How well do first-principles methods describe C10H22Cl2CuN2 (C2)?

Volume. Calculations give 8.36 Å³/atom with r2SCAN+rVV10. Experiment gives 8.95 Å³/atom (300 K, diffraction).